First-principles data

Q: What does GGA-PBEsol give for MoN2V (#123) (at 3 GPa)?
A: The average volume per atom is 9 A^3/atom.

Task: estimate the GGA-PBE result for Cl3K2Na (#139) (-3% biaxial strain in the (001) plane, other dimensions held).
Answer: average electron effective mass 0.44 m0

Task: estimate the GGA-PBE result for EuGe2-type calcium disilicide.
Answer: average DOS within approximately ±0.2 eV of the Fermi level 0.199 states/eV per atom and average Fermi velocity 6.506 10⁵ m/s

Q: What does DFT-LDA give for nickel (#229)?
A: The net magnetic moment μ is 0.4 μ_B/atom.
Measurements on Ni (bcc, Im-3m) find a saturation moment per atom of 0.52 μB (film, grown on GaAs(100), thickness up to 3.5 nm).

Task: estimate the HSE result for a nanosheet of HfS3SeV.
Answer: net magnetic moment μ 0.2 μ_B/atom

Q: What does GGA-PBE give for MgS5Zn4 (#160) (+3% biaxial strain in the (0001) plane, other dimensions held)?
A: The average electron effective mass is 0.18 m0.

Task: estimate the HSE06@PBE result for a nanosheet of Bi2InSbTe6 (remark: doubtful).
Answer: electron affinity χ 4.4 eV

Q: What does r²SCAN give for barium nickel tantalate (#164)?
A: The E_form is -3.1 eV per atom.

Task: estimate the r²SCAN result for PbSeSnTe (#123) (+1.5% uniaxial strain along [001]).
Answer: ΔE vs. the undeformed cell 2.409 meV per atom and uniaxial normal stress (compression negative) 1.636 GPa

Q: What does r²SCAN give for HfO8Ti3 (#12)?
A: The average volume per atom is 11 A^3/atom.

Q: What does PET-OMAD-S (machine-learned potential) give for Al4N6ScY (#8)?
A: The E_form is -1.5 eV per atom.

Task: estimate the revPBE result for cubic perovskite cesium magnesium fluoride.
Answer: theoretical Eg 6.9 eV

Q: What does GGA-PBE give for LiLaMgP2 (Pmmm)?
A: The average volume per atom is 19 A^3/atom.

Task: estimate the PET-MAD-S 1.6+D3(BJ) (machine-learned potential) result for tribarium tungstate (#148).
Answer: G_VRH 25.50 GPa, polycrystalline Young's modulus (Hill) 70.16 GPa, elastic stiffness coefficient c11 136.2 GPa, elastic stiffness coefficient c12 70.43 GPa, elastic stiffness coefficient c13 75.90 GPa and elastic stiffness coefficient c33 129.8 GPa

Q: What does r2SCAN+rVV10 give for Cr2OSeI2 (Pmm2)?
A: The net magnetic moment μ is 1.0 μ_B/atom.

Q: What does r²SCAN give for dicopper oxide (#224)?
A: The average electron effective mass is 0.92 m0.
As measured, it has an electron mass of 1 m_e.

Task: estimate the vdW-DF-cx result for MoSb (Pm-3m).
Answer: elastic stiffness coefficient c44 92.40 GPa, Poisson's ratio νH in the Hill approximation 0.272, polycrystalline longitudinal sound velocity 5.467 km/s, transverse wave speed cT in a polycrystalline solid 3.060 km/s and θD from elastic constants 387.8 K

Task: estimate the GGA-PBEsol result for HfW2CN2 (P3m1) (at 3 GPa).
Answer: average volume per atom 11 A^3/atom

Q: What does GGA-PBEsol give for PtTe (#194) (remark: doubtful: it includes the strain energy of another functional's geometry)?
A: The energy difference ΔE with respect to the R-3m phase is 119.5 meV per atom.

Task: estimate the GGA-PBEsol result for N6Ta5 (#193) (+1% biaxial strain in the (0001) plane).
Answer: perpendicular strain ε⊥ along the (0001) normal -0.654 %

Task: estimate the AM05 result for Al4Pt3 (#12) (remark: doubtful: it includes the strain energy of another functional's geometry).
Answer: E_form -0.9 eV per atom

Task: estimate the GGA-PBEsol result for CSi6 (#160).
Answer: average DOS within approximately ±0.4 eV of the Fermi level 0.114 states/eV per atom

Task: estimate the DFT-LDA result for F4HgMg (#65) (remark: doubtful).
Answer: orientationally averaged effective hole mass (harmonic average) 1.597 m0

Q: What does PET-OMat-S (machine-learned potential) give for Ni2Pt (#71) (-2% uniaxial strain along [100])?
A: The average volume per atom is 12 A^3/atom.

Task: estimate the GGA-PBE result for HfTiGe2 (R-3m).
Answer: a-axis lattice constant 3.783 Å, c 18.17 Å, density ρ 8.220 g/cm³ and mean nearest-neighbour (NN) spacing 2.633 Å

Task: estimate the MACE-MPA-0 (machine-learned potential) result for Co2GaRe (#225) (remark: without LO-TO splitting).
Answer: highest Γ-point phonon frequency 198 cm-1

Task: estimate the r²SCAN result for CuGa2Pt4Re (#166) (remark: doubtful).
Answer: average volume per atom 15 A^3/atom

Q: What does GGA-PBEsol give for tetragonal NiZn (+3% uniaxial strain along [100])?
A: The c is 3.136 Å, the density ρ is 8.907 g/cm³, the mean nearest-neighbour (NN) spacing is 2.479 Å, the minimum distance from Ni to its nearest neighbors is 2.479 Å, the distance from Ni to its farthest first-shell neighbor is 2.749 Å and the mean transverse strain ε_trans is -1.158 %.
Experimentally, unstrained NiZn (L1_0, P4/mmm) has a = 2.76, c = 3.22 Å (small primitive tetragonal cell).

Q: What does GGA-PBE give for Pb5S3Te2 (#166) (remark: doubtful: it includes the strain energy of another functional's geometry)?
A: The E_form is -0.5 eV per atom.

Q: What does GGA-PBE give for NiAs-type IrSn?
A: The average volume per atom is 20 A^3/atom.
Experimentally, it has a volume of 19.05 Å³/atom (diffraction).

Q: What does r²SCAN give for CSnTi2 MAX phase (+4.5% shear strain between [0001] and [1-100])?
A: The mean nearest-neighbour (NN) spacing is 2.316 Å, the minimum distance from Sn to its nearest neighbors is 2.879 Å and the distance from Sn to its farthest first-shell neighbor is 3.170 Å.

Task: estimate the B3PW91 result for 3C-aluminum nitride (+1.5% uniaxial strain along [111], other dimensions held).
Answer: theoretical Eg 4.9 eV
As measured, unstrained AlN (zinc blende, F-43m) has a band gap of 5.34 eV (indirect).